Relaxed structures from a DFT study of interstitial Co in Dy2O3 (Ia-3)

They can include metastable forms and reference structures, such as a clean host or a free molecule. Learned potentials proposed many of the starting structures, and made any amorphous part.

A periodic cell (CoDy32O48, charge +2, atomic moments summing to 2.9 μB), relaxed in r2SCAN with forces of up to 0.16 eV/Å left:
81
Lattice="0 0 -10.5989 0 10.5989 0 10.5989 0 0" pbc="T T T"
O 3.801 1.385 -9.587
O 6.787 3.924 -9.582
O 1.461 6.694 -9.63
O 9.091 9.225 -9.59
O 9.544 1.493 -9.257
O 1.034 3.801 -9.245
O 3.919 4.276 -9.153
O 6.324 6.793 -9.248
O 4.249 9.098 -9.244
O 6.659 1.054 -9.127
O 9.213 6.352 -9.122
O 1.359 9.569 -9.143
Dy 5.29 2.661 -8.311
Dy 10.583 7.971 -8.328
Dy 2.272 5.32 -8.135
Dy 2.986 0.014 -8.016
Dy 7.595 5.29 -8.009
Dy 8.271 10.587 -7.999
Dy 10.569 2.609 -7.668
Dy 5.298 7.952 -7.638
O 9.207 4.213 -6.873
O 6.651 9.526 -6.854
O 1.356 1.04 -6.816
O 4.249 1.483 -6.709
O 6.339 3.819 -6.672
O 3.826 6.177 -6.654
O 1.081 6.803 -6.706
O 9.547 9.098 -6.693
O 9.081 1.355 -6.384
O 6.8 6.683 -6.383
O 3.823 9.24 -6.415
O 1.537 3.966 -6.336
Dy 10.402 5.346 -5.401
Dy 5.322 0.011 -5.343
Dy 10.545 0.012 -5.317
Dy 2.634 2.178 -5.331
Dy 7.935 2.949 -5.331
Co 2.642 5.178 -5.325
Dy 5.474 5.345 -5.258
Dy 2.635 7.804 -5.331
Dy 7.936 8.317 -5.331
O 6.788 1.355 -4.279
O 3.74 3.958 -4.313
O 9.071 6.684 -4.278
O 1.446 9.24 -4.249
O 1.021 1.482 -3.953
O 9.533 3.821 -3.988
O 1.448 6.18 -4.004
O 4.189 6.792 -3.954
O 6.323 9.096 -3.969
O 3.913 1.039 -3.847
O 6.667 4.211 -3.786
O 9.217 9.526 -3.806
Dy 5.3 2.609 -2.994
Dy 10.572 7.951 -3.023
Dy 8.278 5.29 -2.651
Dy 7.597 10.589 -2.662
Dy 2.284 0.014 -2.647
Dy 2.999 5.321 -2.521
Dy 10.58 2.66 -2.35
Dy 5.285 7.97 -2.332
O 9.21 1.055 -1.536
O 1.35 4.276 -1.507
O 6.656 6.351 -1.539
O 3.91 9.568 -1.52
O 6.326 1.492 -1.405
O 4.239 3.802 -1.414
O 9.547 6.794 -1.411
O 1.023 9.098 -1.418
O 1.47 1.384 -1.075
O 9.085 3.924 -1.077
O 6.776 9.224 -1.073
O 3.811 6.692 -1.025
Dy 7.933 2.303 -0.032
Dy 2.636 2.973 -0.032
Dy 5.324 5.297 -0.028
Dy 10.548 5.298 -0.031
Dy 7.934 7.613 -0.032
Dy 2.636 8.322 -0.031
Dy 5.297 10.598 -0.019
Dy 10.572 10.597 -0.046

A periodic cell (CoDy32O48, charge +2, atomic moments summing to 1 μB), relaxed in r2SCAN with forces of up to 0.32 eV/Å left:
81
Lattice="0 0 -10.5989 0 10.5989 0 10.5989 0 0" pbc="T T T"
O 3.803 1.371 -9.588
O 6.788 3.92 -9.586
O 1.458 6.693 -9.63
O 9.067 9.227 -9.604
O 9.54 1.5 -9.257
O 6.326 6.783 -9.253
O 1.04 3.808 -9.21
O 4.237 9.091 -9.248
O 6.654 1.039 -9.141
O 3.92 4.267 -9.142
O 9.208 6.355 -9.131
O 1.351 9.573 -9.139
Dy 5.293 2.648 -8.323
Dy 10.571 7.976 -8.34
Dy 2.29 5.339 -8.103
Dy 2.976 0.026 -8.015
Dy 7.619 5.284 -8.016
Dy 8.263 10.581 -7.998
Dy 10.558 2.604 -7.684
Dy 5.294 7.94 -7.641
O 9.248 4.221 -6.86
O 1.357 1.087 -6.812
O 6.653 9.524 -6.85
O 4.249 1.497 -6.706
O 6.366 3.792 -6.689
O 3.878 6.231 -6.743
O 1.07 6.854 -6.713
O 9.552 9.113 -6.699
O 9.075 1.358 -6.393
O 6.818 6.665 -6.395
O 3.813 9.261 -6.422
O 1.69 4.103 -6.229
Dy 5.318 0.017 -5.352
Dy 10.475 5.348 -5.366
Dy 2.562 7.864 -5.375
Dy 10.535 0.034 -5.309
Dy 2.65 2.224 -5.309
Dy 7.963 2.949 -5.321
Dy 5.503 5.291 -5.303
Dy 7.946 8.305 -5.341
Co 2.81 5.329 -5.229
O 6.796 1.347 -4.28
O 3.769 3.934 -4.257
O 9.074 6.679 -4.279
O 1.429 9.276 -4.243
O 4.035 6.65 -4.101
O 9.552 3.819 -3.979
O 6.289 9.056 -3.991
O 1.024 1.5 -3.946
O 1.39 6.229 -3.918
O 3.92 1.037 -3.839
O 6.684 4.206 -3.798
O 9.202 9.529 -3.818
Dy 5.299 2.614 -2.989
Dy 10.577 7.939 -3.017
Dy 8.285 5.287 -2.657
Dy 7.584 10.576 -2.674
Dy 2.284 0.024 -2.643
Dy 2.963 5.274 -2.508
Dy 5.269 7.95 -2.355
Dy 10.569 2.651 -2.335
O 6.639 6.341 -1.557
O 9.195 1.036 -1.537
O 1.336 4.243 -1.476
O 3.907 9.544 -1.539
O 6.322 1.471 -1.405
O 4.233 3.777 -1.382
O 9.54 6.79 -1.405
O 1.019 9.101 -1.413
O 1.464 1.376 -1.061
O 9.078 3.919 -1.071
O 3.804 6.682 -1.061
O 6.731 9.182 -1.112
Dy 7.923 2.295 -0.041
Dy 2.629 2.964 -0.004
Dy 5.316 5.287 -0.027
Dy 10.546 5.293 -0.018
Dy 7.922 7.605 -0.041
Dy 2.628 8.313 -0.036
Dy 5.284 10.581 -0.026
Dy 10.568 10.588 -0.05

A periodic cell (CoDy32O48, charge +1, atomic moments summing to 2 μB), relaxed in r2SCAN:
81
Lattice="0 0 -10.5989 0 10.5989 0 10.5989 0 0" pbc="T T T"
Dy 2.629 2.983 -10.584
Dy 5.28 5.293 -10.597
Dy 10.589 5.284 -10.571
Dy 5.273 10.588 -10.586
Dy 10.567 10.591 -10.58
O 6.754 3.907 -9.566
O 3.782 1.364 -9.546
O 1.494 6.651 -9.53
O 9.027 9.191 -9.448
O 9.526 1.497 -9.213
O 1.027 3.787 -9.203
O 6.415 6.834 -9.192
O 4.213 9.083 -9.226
O 6.636 1.051 -9.087
O 3.909 4.258 -9.097
O 1.356 9.564 -9.105
O 9.188 6.418 -9.027
Dy 5.257 2.641 -8.281
Dy 0.084 7.94 -8.258
Dy 2.969 0.001 -7.944
Dy 8.252 0.083 -7.923
Dy 7.602 5.182 -7.943
Dy 2.294 5.264 -7.921
Co 7.935 7.927 -7.926
Dy 0.001 2.626 -7.583
Dy 5.181 7.921 -7.607
O 1.35 1.007 -6.771
O 9.222 4.216 -6.778
O 3.906 6.3 -6.759
O 6.669 9.447 -6.835
O 4.231 1.479 -6.661
O 6.332 3.77 -6.651
O 9.438 9.026 -6.678
O 1.05 6.781 -6.64
O 6.834 6.676 -6.422
O 9.099 1.358 -6.302
O 1.476 3.902 -6.32
O 3.769 9.212 -6.336
Dy 2.628 2.283 -5.282
Dy 7.94 2.97 -5.264
Dy 5.288 5.272 -5.283
Dy 10.583 5.279 -5.278
Dy 2.637 7.584 -5.26
Dy 5.27 10.581 -5.293
Dy 10.577 10.571 -5.275
Dy 7.92 8.257 -5.18
O 6.766 1.353 -4.259
O 3.798 3.912 -4.254
O 9.081 6.64 -4.213
O 1.475 9.203 -4.238
O 1.009 1.462 -3.914
O 9.543 3.786 -3.902
O 4.256 6.77 -3.913
O 6.298 9.104 -3.906
O 3.907 1.015 -3.801
O 6.659 4.236 -3.787
O 1.362 6.321 -3.785
O 9.209 9.529 -3.771
Dy 5.278 2.633 -2.986
Dy 10.598 7.922 -2.971
Dy 7.579 0.006 -2.641
Dy 2.981 5.28 -2.633
Dy 8.277 5.259 -2.625
Dy 2.278 10.584 -2.633
Dy 10.58 2.632 -2.283
Dy 5.259 7.942 -2.295
O 9.198 1.03 -1.478
O 1.351 4.251 -1.465
O 6.647 6.335 -1.498
O 3.897 9.547 -1.48
O 6.315 1.48 -1.366
O 4.248 3.801 -1.355
O 9.559 6.76 -1.359
O 1.004 9.094 -1.353
O 6.774 9.224 -1.052
O 1.46 1.354 -1.015
O 9.093 3.912 -1.007
O 3.782 6.662 -1.031
Dy 7.936 7.609 -0.083
Dy 7.918 2.294 -0.001
Dy 2.622 8.282 -0.005

A periodic cell (CoDy32O48, atomic moments summing to 1.1 μB), relaxed in r2SCAN with forces of up to 0.15 eV/Å left:
81
Lattice="0 0 -10.5989 0 10.5989 0 10.5989 0 0" pbc="T T T"
Dy 2.636 3.111 -10.579
Dy 5.31 5.328 -10.597
Dy 7.944 7.62 -10.596
Co 2.321 0.535 -10.377
O 1.504 6.732 -9.567
O 3.821 1.396 -9.475
O 6.796 3.955 -9.549
O 9.088 9.24 -9.533
O 9.5 1.525 -9.255
O 1.027 3.897 -9.23
O 6.367 6.802 -9.22
O 4.309 9.079 -9.211
O 1.446 9.659 -9.182
O 6.657 1.07 -9.113
O 3.929 4.29 -9.098
O 9.251 6.398 -9.089
Dy 5.31 2.676 -8.278
Dy 0.033 8.006 -8.315
Dy 2.305 5.349 -7.953
Dy 7.636 5.318 -7.951
Dy 3.038 0.011 -7.855
Dy 8.275 0.037 -7.945
Dy 0.039 2.639 -7.658
Dy 5.324 7.955 -7.596
O 1.395 1.051 -6.77
O 9.255 4.252 -6.824
O 3.939 6.355 -6.795
O 6.686 9.575 -6.792
O 6.366 3.822 -6.678
O 1.051 6.835 -6.69
O 9.573 9.136 -6.687
O 4.285 1.524 -6.64
O 9.117 1.397 -6.363
O 1.512 3.949 -6.367
O 6.823 6.678 -6.341
O 3.85 9.22 -6.297
Dy 0 0.029 -5.3
Dy 5.326 0.017 -5.282
Dy 2.656 2.342 -5.297
Dy 7.97 3.012 -5.313
Dy 0.007 5.319 -5.333
Dy 5.315 5.311 -5.307
Dy 2.665 7.612 -5.299
Dy 7.975 8.311 -5.314
O 6.812 1.398 -4.261
O 3.815 3.951 -4.257
O 9.119 6.691 -4.274
O 1.496 9.235 -4.291
O 1.046 1.528 -3.95
O 9.564 3.841 -3.949
O 4.273 6.802 -3.936
O 6.373 9.113 -3.936
O 3.944 1.074 -3.81
O 6.686 4.276 -3.811
O 1.385 6.351 -3.822
O 9.233 9.575 -3.804
Dy 5.306 2.676 -2.992
Dy 0.012 7.967 -3.012
Dy 7.602 0.022 -2.664
Dy 3.008 5.325 -2.658
Dy 8.3 5.33 -2.664
Dy 2.334 10.597 -2.71
Dy 10.596 2.702 -2.341
Dy 5.333 7.943 -2.333
O 3.968 9.523 -1.573
O 9.197 1.117 -1.545
O 1.373 4.307 -1.496
O 6.691 6.35 -1.488
O 6.328 1.507 -1.378
O 4.271 3.836 -1.374
O 9.548 6.839 -1.385
O 1.03 9.128 -1.401
O 1.481 1.428 -1.171
O 9.105 3.972 -1.054
O 3.829 6.68 -1.06
O 6.817 9.246 -1.045
Dy 10.435 0.001 -0.056
Dy 7.917 2.357 -0.017
Dy 10.592 5.359 -0.01
Dy 2.687 8.32 -0.034
Dy 5.29 10.594 -0.014

A periodic cell (CoDy32O48, atomic moments summing to 1.1 μB), relaxed in r2SCAN with forces of up to 0.21 eV/Å left:
81
Lattice="0 0 -10.5989 0 10.5989 0 10.5989 0 0" pbc="T T T"
Dy 7.948 2.294 -10.589
Dy 2.662 2.968 -10.583
Dy 0.014 5.272 -10.592
Dy 5.303 5.282 -10.577
Dy 7.95 7.586 -10.589
Dy 2.657 8.283 -10.595
Dy 5.294 10.586 -10.58
O 3.8 1.347 -9.526
O 6.803 3.912 -9.538
O 1.509 6.653 -9.542
O 9.104 9.217 -9.55
O 9.552 1.49 -9.222
O 1.065 3.788 -9.215
O 6.354 6.778 -9.213
O 4.253 9.085 -9.212
O 6.667 1.034 -9.096
O 3.941 4.231 -9.086
O 9.226 6.303 -9.121
O 1.382 9.562 -9.134
Dy 0.001 7.928 -8.389
Dy 5.303 2.63 -8.274
Dy 8.277 0.008 -7.942
Dy 2.345 5.271 -7.934
Dy 7.625 5.292 -7.931
Dy 2.971 10.568 -7.919
Dy 0.004 2.654 -7.608
Dy 5.314 7.936 -7.605
O 1.373 1.069 -6.781
O 9.232 4.24 -6.774
O 3.971 6.317 -6.779
O 6.664 9.544 -6.788
O 4.254 1.485 -6.657
O 6.355 3.779 -6.657
O 1.187 6.736 -6.634
O 9.463 9.193 -6.648
O 9.094 1.395 -6.347
O 1.498 3.92 -6.331
O 6.789 6.646 -6.331
O 3.842 9.216 -6.326
Co 0.08 8.035 -5.912
Dy -0.001 0.091 -5.268
Dy 2.666 2.312 -5.289
Dy 7.947 2.979 -5.279
Dy 5.321 5.266 -5.281
Dy 10.572 5.27 -5.269
Dy 2.767 7.605 -5.254
Dy 7.896 8.247 -5.269
Dy 5.312 10.598 -5.292
O 6.806 1.356 -4.236
O 3.813 3.912 -4.237
O 9.051 6.636 -4.162
O 1.488 9.192 -4.25
O 1.073 1.504 -3.901
O 9.555 3.775 -3.903
O 4.31 6.755 -3.887
O 6.323 9.095 -3.901
O 3.932 1.026 -3.792
O 6.674 4.225 -3.774
O 1.388 6.331 -3.777
O 9.227 9.54 -3.794
Dy 5.299 2.626 -2.971
Dy 10.592 7.925 -2.958
Dy 2.999 5.279 -2.63
Dy 8.28 5.264 -2.604
Dy 2.312 10.583 -2.639
Dy 7.611 10.578 -2.635
Dy 0.01 2.64 -2.284
Dy 5.312 7.932 -2.272
O 9.229 1.034 -1.494
O 1.386 4.231 -1.481
O 6.675 6.324 -1.465
O 3.927 9.541 -1.483
O 6.344 1.475 -1.357
O 4.266 3.783 -1.351
O 1.048 9.095 -1.363
O 9.56 6.769 -1.338
O 1.505 1.355 -1.034
O 9.122 3.899 -1.015
O 3.809 6.656 -1.025
O 6.796 9.211 -1.022
Dy 0.003 10.597 0

A periodic cell (CoDy32O48, charge +2, atomic moments summing to 2.9 μB), relaxed in r2SCAN with forces of up to 0.14 eV/Å left:
81
Lattice="0 0 -10.5989 0 10.5989 0 10.5989 0 0" pbc="T T T"
Dy 0.027 5.288 -10.592
O 3.804 1.381 -9.564
O 6.768 3.932 -9.594
O 1.512 6.668 -9.541
O 8.967 9.19 -9.404
O 9.54 1.511 -9.228
O 1.05 3.8 -9.215
O 6.495 6.93 -9.19
O 4.219 9.094 -9.244
O 6.653 1.078 -9.095
O 3.93 4.285 -9.117
O 1.366 9.595 -9.13
O 9.189 6.495 -8.966
Dy 5.265 2.661 -8.3
Dy 0.155 7.968 -8.266
Dy 2.985 0.025 -7.964
Dy 7.631 5.143 -7.968
Dy 8.266 0.154 -7.929
Dy 2.313 5.272 -7.933
Co 7.949 7.948 -7.949
Dy 0.033 2.637 -7.597
Dy 5.144 7.928 -7.631
O 6.708 9.401 -6.93
O 1.368 1.012 -6.78
O 9.244 4.219 -6.802
O 3.933 6.301 -6.767
O 4.248 1.497 -6.682
O 6.357 3.786 -6.669
O 1.079 6.802 -6.653
O 9.404 8.967 -6.707
O 6.929 6.705 -6.493
O 3.786 9.227 -6.356
O 9.13 1.366 -6.303
O 1.494 3.916 -6.333
Dy 5.271 0.009 -5.305
Dy 2.647 2.298 -5.298
Dy 7.964 2.985 -5.272
Dy 0.005 5.293 -5.294
Dy 5.307 5.272 -5.288
Dy 2.662 7.596 -5.264
Dy 0.009 10.591 -5.272
Dy 7.93 8.264 -5.144
O 6.779 1.368 -4.287
O 3.827 3.928 -4.273
O 9.097 6.652 -4.218
O 1.496 9.215 -4.25
O 1.026 1.471 -3.929
O 9.565 3.804 -3.916
O 4.285 6.779 -3.93
O 6.303 9.129 -3.933
O 3.929 1.025 -3.826
O 6.683 4.249 -3.801
O 1.383 6.332 -3.804
O 9.228 9.54 -3.787
Dy 5.3 2.647 -2.999
Dy 0.026 7.932 -2.985
Dy 7.597 0.033 -2.662
Dy 3 5.299 -2.651
Dy 8.301 5.264 -2.636
Dy 2.299 10.597 -2.647
Dy 10.597 2.65 -2.299
Dy 5.272 7.963 -2.313
O 9.215 1.048 -1.497
O 1.37 4.272 -1.472
O 6.669 6.356 -1.512
O 3.916 9.564 -1.494
O 6.332 1.494 -1.382
O 4.273 3.826 -1.369
O 9.594 6.767 -1.365
O 1.013 9.117 -1.368
O 6.801 9.244 -1.08
O 1.472 1.369 -1.025
O 9.119 3.929 -1.012
O 3.803 6.681 -1.048
Dy 7.968 7.632 -0.155
Dy 5.294 0.004 -0.004
Dy 10.591 0.025 -0.01
Dy 7.933 2.312 -0.026
Dy 2.652 2.999 0.001
Dy 5.289 5.305 -0.027
Dy 2.637 8.3 -0.034

A periodic cell (CoDy64O96, charge +3), relaxed in r2SCAN:
161
Lattice="-10.5989 -10.5989 0 -10.5989 0 -10.5989 0 -10.5989 -10.5989" pbc="T T T"
O -12.341 -12.064 -19.895
O -17.257 -16.908 -19.716
O -14.596 -14.157 -19.732
Dy -13.537 -16.073 -18.567
Co -13.249 -13.249 -18.548
Dy -12.96 -10.424 -18.528
Dy -16.073 -13.268 -18.259
Dy -10.581 -7.943 -18.194
O -14.433 -11.901 -17.638
O -17.257 -14.9 -17.376
O -11.901 -12.339 -17.363
O -9.24 -9.59 -17.38
O -16.952 -19.686 -17.281
O -14.835 -17.384 -17.272
O -14.158 -14.434 -17.2
O -19.708 -17.285 -16.939
O -12.078 -9.24 -16.896
Dy -13.231 -18.229 -15.88
Dy -15.922 -15.952 -15.874
Dy -18.555 -13.603 -15.88
Dy -7.948 -8.299 -15.906
Dy -10.575 -10.575 -15.844
Dy -13.268 -12.96 -15.724
O -14.411 -19.817 -14.859
O -17.373 -17.257 -14.888
O -9.111 -11.972 -14.857
O -14.417 -9.24 -14.889
O -12.109 -14.554 -14.814
O -11.638 -17.399 -14.526
O -16.907 -14.417 -14.539
O -14.901 -12.077 -14.539
O -9.589 -9.123 -14.539
O -11.64 -6.789 -14.512
O -14.525 -16.94 -14.41
O -19.811 -14.858 -14.408
O -9.227 -14.86 -14.397
O -11.973 -11.662 -14.413
O -6.686 -9.538 -14.407
Dy -15.9 -18.556 -13.586
Dy -10.581 -13.267 -13.567
Dy -2.986 -10.58 -13.28
Dy -12.895 -5.317 -13.255
Dy -18.198 -15.89 -13.247
Dy -12.912 -15.918 -13.216
Dy -13.602 -10.581 -13.242
Dy -8.287 -10.597 -13.241
Dy -10.597 -18.541 -12.91
Dy -15.91 -13.246 -12.891
Dy -5.317 -13.231 -12.929
Dy -10.607 -7.95 -12.899
O -11.971 -20.157 -12.086
O -9.212 -16.96 -12.089
O -14.532 -14.847 -12.1
O -17.284 -11.639 -12.088
O -6.67 -11.639 -12.099
O -11.982 -9.544 -12.11
O -9.24 -6.31 -12.074
O -11.638 -14.413 -11.96
O -20.189 -12.08 -11.958
O -9.56 -12.085 -11.98
O -14.858 -9.109 -11.985
O -4.26 -9.099 -11.97
O -6.361 -6.791 -11.985
O -11.597 -3.821 -11.957
O -17.41 -14.516 -11.653
O -14.405 -11.967 -11.66
O -3.789 -11.944 -11.682
O -9.108 -9.212 -11.66
O -12.085 -17.28 -11.637
O -6.787 -14.526 -11.639
O -12.081 -6.659 -11.608
Dy -13.229 -2.939 -10.773
Dy -10.574 -21.144 -10.622
Dy -7.95 -18.199 -10.59
Dy -15.898 -15.889 -10.599
Dy -10.598 -15.898 -10.59
Dy -13.245 -13.586 -10.594
Dy -18.541 -12.895 -10.616
Dy -7.981 -12.912 -10.618
Dy -15.895 -10.602 -10.595
Dy -10.608 -10.599 -10.598
Dy -5.307 -10.591 -10.606
Dy -13.25 -8.306 -10.61
Dy -2.667 -8.268 -10.617
Dy -7.941 -7.612 -10.601
Dy -10.544 -5.324 -10.623
O -12.098 -11.966 -9.555
O -17.388 -9.213 -9.558
O -6.8 -9.227 -9.559
O -14.42 -6.658 -9.601
O -3.815 -6.661 -9.559
O -9.098 -14.532 -9.548
O -9.114 -3.925 -9.535
O -6.383 -12.109 -9.254
O -9.544 -17.411 -9.216
O -14.855 -14.399 -9.231
O -16.959 -12.092 -9.231
O -11.65 -9.098 -9.232
O -1.063 -9.114 -9.224
O -9.557 -6.788 -9.226
O -11.966 -14.855 -9.1
O -9.237 -11.638 -9.114
O -14.53 -9.538 -9.105
O -3.955 -9.515 -9.088
O -6.68 -6.338 -9.112
O -9.24 -0.998 -9.121
O -12.064 -3.996 -8.857
Dy -10.603 -13.246 -8.286
Dy -15.916 -7.956 -8.303
Dy -5.319 -7.917 -8.285
Dy -10.424 -2.63 -8.238
Dy -18.191 -10.587 -7.951
Dy -7.63 -10.58 -7.966
Dy -2.987 -5.295 -7.952
Dy -8.306 -15.91 -7.947
Dy -12.911 -10.603 -7.946
Dy -8.268 -5.318 -7.931
Dy -10.579 -7.981 -7.613
Dy -5.295 -2.653 -7.611
O -14.531 -11.643 -6.798
O -9.217 -9.56 -6.785
O -11.944 -6.383 -6.809
O -1.369 -6.361 -6.792
O -6.661 -4.261 -6.784
O -9.537 -14.405 -6.667
O -11.642 -12.098 -6.666
O -6.34 -9.111 -6.671
O -4.249 -6.8 -6.665
O -9.515 -3.79 -6.644
O -6.784 -11.973 -6.362
O -6.8 -1.367 -6.35
O -12.083 -9.238 -6.338
O -9.098 -6.671 -6.338
O -3.801 -3.932 -6.342
Dy -10.603 -15.895 -5.303
Dy -13.251 -12.911 -5.304
Dy -15.899 -10.599 -5.308
Dy -10.599 -10.608 -5.298
Dy -5.353 -10.575 -5.274
Dy -7.957 -8.287 -5.296
Dy -2.648 -7.592 -5.287
Dy -10.591 -5.307 -5.292
Dy -5.29 -5.3 -5.299
Dy -7.917 -2.986 -5.28
O -9.086 -11.981 -4.245
O -6.79 -6.687 -4.237
O -1.494 -3.931 -4.238
O -9.537 -9.108 -3.912
O -6.338 -3.814 -3.917
O -4.26 -1.486 -3.938
O -11.965 -11.65 -3.798
O -6.658 -9.588 -3.823
O -3.917 -6.354 -3.787
Dy -10.587 -13.251 -3.006
Dy -5.291 -7.948 -2.999
Dy -8.299 -10.607 -2.65
Dy -7.611 -5.302 -2.657
O -3.926 -4.237 -1.484
O -6.309 -6.776 -1.358
O -9.123 -9.24 -1.01
Dy -5.324 -5.324 -0.054

A periodic cell (CoDy64O96, charge +1, atomic moments summing to 2 μB), relaxed in r2SCAN:
161
Lattice="-10.5989 -10.5989 0 -10.5989 0 -10.5989 0 -10.5989 -10.5989" pbc="T T T"
O -12.096 -11.97 -20.153
O -14.852 -14.4 -19.828
O -17.274 -16.94 -19.708
Dy -13.589 -15.9 -18.552
Dy -12.906 -10.598 -18.545
Dy -15.898 -13.252 -18.207
Dy -10.587 -7.964 -18.204
O -17.263 -14.86 -17.387
O -14.527 -11.645 -17.397
O -9.221 -9.558 -17.388
O -16.939 -19.706 -17.275
O -14.851 -17.397 -17.271
O -11.643 -12.098 -17.269
O -19.694 -17.274 -16.939
O -14.399 -14.528 -16.944
O -12.087 -9.234 -16.937
Dy -13.246 -18.199 -15.894
Dy -15.891 -15.901 -15.897
Dy -18.532 -13.593 -15.888
Dy -13.251 -12.908 -15.898
Dy -10.596 -10.606 -15.896
Dy -7.946 -8.297 -15.891
Dy -10.589 -5.308 -15.89
O -14.402 -19.832 -14.869
O -12.093 -14.528 -14.852
O -14.408 -9.222 -14.857
O -17.388 -17.279 -14.847
O -9.097 -11.976 -14.845
O -11.642 -17.39 -14.52
O -16.939 -14.409 -14.522
O -14.859 -12.088 -14.533
O -9.547 -9.108 -14.518
O -11.638 -6.802 -14.523
O -14.52 -16.953 -14.398
O -19.821 -14.858 -14.396
O -9.22 -14.854 -14.407
O -11.97 -11.645 -14.4
O -6.661 -9.575 -14.415
Dy -15.897 -18.552 -13.593
Dy -10.594 -13.25 -13.598
Dy -12.9 -15.908 -13.257
Dy -13.592 -10.589 -13.264
Dy -18.199 -15.906 -13.247
Dy -8.293 -10.599 -13.245
Dy -2.996 -10.59 -13.241
Dy -12.904 -5.31 -13.234
Dy -10.599 -18.544 -12.905
Dy -15.91 -13.239 -12.921
Dy -5.303 -13.247 -12.899
Dy -10.591 -7.952 -12.901
O -11.975 -20.144 -12.1
O -9.236 -16.922 -12.083
O -14.528 -14.846 -12.106
O -17.273 -11.64 -12.102
O -6.677 -11.643 -12.091
O -11.975 -9.558 -12.091
O -9.217 -6.352 -12.09
O -11.623 -14.414 -11.978
O -20.155 -12.089 -11.976
O -9.568 -12.094 -11.965
O -14.857 -9.097 -11.975
O -4.254 -9.108 -11.977
O -6.322 -6.783 -11.961
O -11.637 -3.811 -11.964
O -6.799 -14.522 -11.653
O -14.402 -11.957 -11.665
O -12.093 -17.264 -11.629
O -17.39 -14.522 -11.641
O -3.803 -11.97 -11.645
O -9.114 -9.237 -11.623
O -12.087 -6.676 -11.641
Dy -13.243 -13.573 -10.703
Dy -7.95 -18.201 -10.606
Dy -15.899 -15.891 -10.605
Dy -10.592 -15.9 -10.592
Dy -5.3 -15.892 -10.602
Dy -18.562 -12.905 -10.61
Dy -7.94 -12.901 -10.608
Dy -15.906 -10.59 -10.608
Dy -10.605 -10.593 -10.601
Dy -5.296 -10.601 -10.597
Dy -0.005 -10.596 -10.601
Dy -13.257 -8.277 -10.612
Dy -2.65 -8.299 -10.603
Dy -7.944 -7.605 -10.599
Dy -10.595 -5.301 -10.593
Dy -13.244 -2.992 -10.6
O -17.4 -9.224 -9.559
O -6.79 -9.221 -9.555
O -14.408 -6.665 -9.561
O -3.815 -6.679 -9.575
O -9.099 -3.928 -9.553
O -9.091 -14.529 -9.546
O -12.145 -11.992 -9.467
O -9.557 -17.391 -9.223
O -14.766 -14.351 -9.206
O -16.963 -12.095 -9.242
O -6.345 -12.094 -9.228
O -11.651 -9.092 -9.229
O -1.045 -9.1 -9.227
O -9.544 -6.801 -9.222
O -11.991 -14.766 -9.051
O -9.218 -11.624 -9.115
O -3.928 -9.553 -9.104
O -14.54 -9.533 -9.104
O -6.664 -6.329 -9.104
O -11.968 -4.254 -9.101
O -9.232 -1.039 -9.111
Dy -10.493 -13.244 -8.273
Dy -5.308 -7.958 -8.297
Dy -15.908 -7.935 -8.294
Dy -10.597 -2.647 -8.291
Dy -18.22 -10.587 -7.959
Dy -7.599 -10.595 -7.951
Dy -2.973 -5.405 -7.954
Dy -8.276 -15.911 -7.94
Co -13.246 -13.25 -7.947
Dy -12.924 -10.494 -7.945
Dy -8.298 -5.304 -7.948
Dy -10.589 -7.941 -7.602
Dy -5.403 -2.654 -7.626
O -14.505 -11.731 -6.847
O -9.233 -9.57 -6.795
O -1.357 -6.366 -6.796
O -11.969 -6.346 -6.795
O -6.678 -4.274 -6.784
O -9.532 -14.403 -6.657
O -11.731 -12.148 -6.693
O -6.353 -9.098 -6.677
O -4.246 -6.807 -6.67
O -9.552 -3.805 -6.671
O -3.75 -3.906 -6.433
O -6.806 -1.37 -6.352
O -6.797 -11.971 -6.346
O -12.082 -9.22 -6.324
O -9.107 -6.678 -6.344
Dy -15.903 -10.597 -5.307
Dy -10.596 -10.607 -5.294
Dy -5.301 -10.598 -5.306
Dy -7.952 -8.294 -5.3
Dy -2.639 -7.622 -5.287
Dy -10.6 -5.298 -5.302
Dy -5.291 -5.306 -5.298
Dy -7.956 -2.998 -5.291
Dy -13.252 -12.925 -5.194
O -9.106 -11.976 -4.259
O -6.782 -6.662 -4.277
O -1.495 -3.942 -4.234
O -9.575 -9.116 -3.938
O -6.328 -3.805 -3.934
O -4.274 -1.484 -3.92
O -11.967 -11.651 -3.793
O -6.68 -9.547 -3.809
O -3.922 -6.341 -3.808
Dy -10.586 -13.258 -2.978
Dy -5.306 -7.947 -2.998
Dy -8.296 -10.592 -2.652
Dy -7.604 -5.299 -2.654
O -3.927 -4.254 -1.499
O -6.35 -6.791 -1.381
O -9.107 -9.218 -1.052
